Crystal	Symmetry	System	Functional	Calculated band gap [eV]	experiment
FeCo6	Cmcm	-	DFT-LDA	0.00	-
HgGa2S4	C2	-	HSE06@PBE	2.62	HgGa2S4 (I-4): band gap 2.79 eV
GeScBiTe4	I-4m2	+1% uniaxial strain along [001]	DFT (r2SCAN)	0.00	-
fluorite-type strontium chloride	-	-	DFT (PBE)	5.24	band gap 7.5 eV